Computed values

Zr2TaSe6 (space group R-3)
functional: HSE12s
density of states within about 0.4 eV of the Fermi level: 0.341 states/eV per atom

fluorite-type CoSi2 (space group Fm-3m), In_Co center, 1-in-16 replacement
functional: r²SCAN
substitution energy: 3.85 eV

In4GaAs3Sb2 (11-20) surface (space group R3m), 6.6 Å thick layer
functional: r²SCAN
electron affinity: 4.43 eV

Ni3Au2CuSn6 (10-10) surface (space group P-3m1), 7.0 Å thick layer
functional: HSE06
calculated band gap: 0.00 eV

Y5PtTe4 (space group Fmmm), Lu_Y center (next to 6 Te), 1-in-15 replacement
functional: r²SCAN
lattice constant a: 6.028 Å
lattice constant b: 6.031 Å
lattice constant c: 31.11 Å
change in volume per atom: -0.425 %

Hf2Mo2C3 (space group C2/m)
functional: PBEsol
volume: 12.5 Å³/atom

MgZnC2N4 (space group I2_12_12_1)
functional: PBEsol
mean electron mass: 0.80 m_e

Rh2Cu5 (space group P-1), neutral H_i center, 28-atom supercell, Cu-rich conditions
functional: PBEsol
defect formation energy: -0.18 eV

Sc3IrGa2Al3 (10-10) surface (space group P-62m), 23.0 Å thick layer
functional: PBEsol
work function: 3.68 eV

rock salt ThC (0 0 1) surface (space group Fm-3m), 5.3 Å thick layer
functional: r2SCAN+SOC
work function: 2.60 eV

TaVGe (space group P4/nmm)
functional: BEEF-vdW
density of states within about 0.4 eV of the Fermi level: 0.591 states/eV per atom

ThOPo (space group P4/nmm), freestanding sheet, 1 monolayer
functional: optPBE-vdW
ionization energy: 5.28 eV

BeHgZn2S4 (11-20) surface (space group R3m), 9.4 Å thick layer
functional: MACE-MPA-0 (machine-learned potential)
surface energy: 0.22 J/m2

AuInTe2 (space group Pccm), freestanding sheet, thickness of 4 layers
functional: PBEsol+D4
cleavage energy: 0.49 J/m2

SrCaNF (space group R3m)
functional: r2SCAN-L
mean electron mass: 0.42 m_e

xenotime-type ScAsO4 (1 1 0) surface, 9.5 Å thick layer
functional: SCAN
remark: doubtful: it includes the strain energy of another functional's geometry
surface energy: 1.00 J/m2

HfV2WO10 (space group P4), Ti substituting for V, 1 in 4
functional: PBEsol
net spin moment of the cell: 1 μB
largest spin moment on one atom: 0.280 μB

Ba2Ca2Au4BiSb3 (space group Cm)
functional: PBEsol
energy of mixing from BaCaAu2Sb2 and BaCaAu2Bi2 in the P-3m1 structure: 1.011 meV/atom

In2Ti2O7 (1 1 0) surface (space group C2/m), 15.6 Å thick layer
functional: PBEsol
surface energy: 1.01 J/m2

SrAu2SnS4 (1 0 0) surface (space group I222), 9.7 Å thick layer
functional: SevenNet-l3i5 (machine-learned potential)
surface energy: 0.33 J/m2

ZrSnS2Te2 (space group P-3m1)
functional: vdW-DF2
density of states within about 0.4 eV of the Fermi level: 0.486 states/eV per atom

MgAu2Ga (10-10) surface (space group P6_3/mmc), 3.8 Å thick layer
functional: r2SCAN+SOC
remark: doubtful: it includes the strain energy of another functional's geometry
surface energy: 1.30 J/m2

ZrNb3Al2C2 (11-20) surface (space group P3m1), 6.3 Å thick layer
functional: r²SCAN
mean distance to the nearest neighbour: 2.249 Å
distance between the film's outermost nuclei: 5.034 Å
shortest distance between two atoms: 2.023 Å

ZnCd3Hg6S4Te6 (space group Pm)
functional: PET-OMat-S+D3(BJ) (machine-learned potential)
energy of formation: -0.26 eV/atom

TiPo (space group P6_3/mmc)
functional: PBEsol
lattice constant a: 3.725 Å
lattice constant c: 7.509 Å
observed: a = 3.992, c = 6.569 Å (NiAs type, 298 K)

InGa3PAs3 (space group P3m1), S substituting for P, 1 in 4
functional: r²SCAN
lattice constant a: 4.059 Å
lattice constant c: 13.30 Å
mean distance from the doped site to its 4 nearest neighbours: 2.571 Å
change in volume per atom: 1.006 %

SnSiGe2 (1 1 0) surface (space group Imm2), 11.8 Å thick hydrogen-passivated film
functional: HSE12
calculated band gap: 1.74 eV

MnCo2Ge (space group Fm-3m)
functional: SOGGA
density of states within about 0.4 eV of the Fermi level: 0.410 states/eV per atom
largest spin moment on one atom: 3.010 μB
observed: ordered moment = 3.25 μB (for Mn, XMCD)

CaCr2B6 (space group Immm), neutral V_B center (site 2 of 2), 27-atom supercell
functional: PBEsol
density of states within about 0.4 eV of the Fermi level: 0.475 states/eV per atom
spin polarisation near the Fermi level: 1.07 %
net spin moment of the cell: 0.510 μB
largest spin moment on one atom: 0.350 μB

6R-CaSi2, Sc_Ca center, 1-in-8 replacement
functional: LAK
density of states within about 0.4 eV of the Fermi level: 0.226 states/eV per atom

Zr5RuSb3 (space group P6_3/mcm), Pb_Sb center, 1-in-12 replacement
functional: rev-vdW-DF2
remark: doubtful: it includes the strain energy of another functional's geometry
substitution energy: 0.75 eV

Sr2ZnO3 (space group Immm)
functional: evGW0@r2SCAN
calculated widest gap near the Fermi level: 2.533 eV
calculated gap between filled and empty levels: 2.533 eV